{"compound": "vanadium silicide (VSi)", "space_group": "Pnma, #62", "method": "MACE-MPA-0 (machine-learned potential)", "remark": "doubtful: it relaxed to a cell whose proportions differ from the given one's by over 8%", "average volume per atom [Å3/atom]": 12.7}
{"compound": "lanthanum silver indium antimonide (La₂AgInSb₄)", "space_group": "P-4m2, #115", "system": "at 6 GPa", "method": "PET-MAD-S 1.6 (machine-learned potential)", "average volume per atom [Å3/atom]": 25.3}
{"compound": "intermetallic WAl₁₂", "space_group": "Im-3, #204", "method": "PBEsol", "average volume per atom [Å3/atom]": 16.5}
{"compound": "Ga₆Se₂Te₇", "space_group": "C2/m, #12", "method": "rev-vdW-DF2", "average volume per atom [Å3/atom]": 25.6}
{"compound": "wurtzite BeSe", "space_group": "P63mc", "method": "PBE", "average volume per atom [Å3/atom]": 17.4}
{"compound": "intermetallic Fe₂PtNi₅", "space_group": "Pmmm, #47", "system": "-3% biaxial strain in the (001) plane", "method": "PET-OMat-S (machine-learned potential)", "average volume per atom [Å3/atom]": 11.3}
{"compound": "zirconium vanadium fluoride (ZrVF₆)", "space_group": "Fm-3m, #225", "method": "PBE+U", "average volume per atom [Å3/atom]": 17.7, "expt.": "volume = 16.74 Å³/atom (diffraction)"}
{"compound": "AlN", "space_group": "Fm-3m", "system": "+2% uniaxial strain along [111]", "method": "PBE+D3", "average volume per atom [Å3/atom]": 8.4, "expt.": "unstrained AlN (P63mc): volume = 10.43 Å³/atom (diffraction)"}
{"compound": "hafnium zirconium sulfide (Hf₃ZrS₈)", "space_group": "C2/m, #12", "system": "-1.5% biaxial strain in the (100) plane", "method": "PBE+D3(BJ)", "average volume per atom [Å3/atom]": 21.1}
{"compound": "NbSiC₂", "space_group": "P6₃mc, #186", "method": "r²SCAN", "average volume per atom [Å3/atom]": 12.3}
{"compound": "cubic perovskite LiWO₃", "space_group": "Pm-3m, #221", "method": "r2SCAN+D3(BJ)", "average volume per atom [Å3/atom]": 11.5}
{"compound": "manganese iron nitride (Mn₂Fe₂N)", "space_group": "Cmmm, #65", "system": "-1.5% uniaxial strain along [001]", "method": "PET-OMat-S (machine-learned potential)", "average volume per atom [Å3/atom]": 10.3}
{"compound": "ScInSiGeO₇", "space_group": "C2, #5", "system": "C2 order with 100% unlike pairs", "method": "PBE", "average volume per atom [Å3/atom]": 12.6}
{"compound": "barium strontium titanium oxide (BaSrTi₂O₆)", "space_group": "P4mm, #99", "method": "r²SCAN", "average volume per atom [Å3/atom]": 12.4}
{"compound": "intermetallic Mn₃Fe₂Ni", "space_group": "Pmm2, #25", "method": "MEAM (force field)", "average volume per atom [Å3/atom]": 12.0}
{"compound": "GeSiO4", "space_group": "C2", "method": "PBE", "average volume per atom [Å3/atom]": 16.3}